DFT results

compound	symmetry	system	method	remark	formation energy [eV/atom]	experimental value
InAlN2	Pna21	-	LDA	-	-1.14	-
tetragonal AlAuOSe	P4/nmm	-	MACE-MPA-0 (machine-learned potential)	-	-1.32	-
monoclinic SbVSe₂Te₂	P2/m	-	r2SCAN	doubtful: it includes the strain energy of another functional's geometry	-0.36	-
rhombohedral MoW₅TiTa	R3m	-	optB86b-vdW	doubtful: it includes the strain energy of another functional's geometry	-0.07	-
KScPb2O6	Amm2	-	LDA	-	-1.70	-
orthorhombic Ag₃Ru	Cmmm	-	PET-OMat-S (machine-learned potential)	-	0.34	-
tetragonal lanthanum tantalate (LaTaO₄)	P4̄m2	-	PBE	doubtful: it includes the strain energy of another functional's geometry	-2.87	-
tetragonal ZnPb₂H₆	I4/mmm	-	PBEsol	-	0.34	-
ZrMo5N6	C2/m	-	SCAN	doubtful: it includes the strain energy of another functional's geometry	-0.67	-
tetragonal VCdBaO₄	I4mm	-	r2SCAN	doubtful: it includes the strain energy of another functional's geometry	-2.27	-
hexagonal GaRu₃	P6₃/mmc	-	PBE	-	0.07	-
cubic perovskite magnesium metatitanate	-	-	MACE-MPA-0+D3(BJ) (machine-learned potential)	-	-2.70	MgTiO3 (R-3): formation enthalpy -1570 kJ/mol (298 K, Kubaschewski's thermochemical tables)
orthorhombic Sr₃Sb₄	Fdd2	-	r2SCAN	-	-1.01	-
tetragonal Ru₂CrTiN₂	P4mm	-	WC	doubtful: it includes the strain energy of another functional's geometry	-0.04	-
indium(III) iodide (InI₃)	-	2D slab	r2SCAN	-	-0.79	-
Ir2NiRhAl8	C222	-	PBE	-	-0.60	-